Experiment gives MnCoGe (hexagonal Ni2In-type, P63/mmc) an ordered moment of 2.4 μB (for Mn, NMR). LDA gives hexagonal MnCoGe (P63/mmc) (+3% uniaxial strain along [11-20]) a density of electronic states g(E) within roughly 0.2 eV on either side of the Fermi level of 0.900 states/eV per atom, a near-E$_{F}$ spin polarization of -13.91 %, a max. atomic spin moment m$_{s}$ of 2.639 μB, an energy difference ΔE with respect to the unstrained lattice of 8.112 meV/atom and a tension-positive uniaxial stress of 7.432 GPa. r2SCAN+SOC predicts that SrPt$_{2}$Zn$_{3}$ (#191) (+3.38% shear strain between [11-20] and [1-100]) has a density of electronic states g(E) within roughly 0.2 eV on either side of the Fermi level of 0.340 states/eV per atom, an energy difference ΔE with respect to the unstrained lattice of 2.733 meV/atom and a shear stress σ$_{s}$ of 1.392 GPa.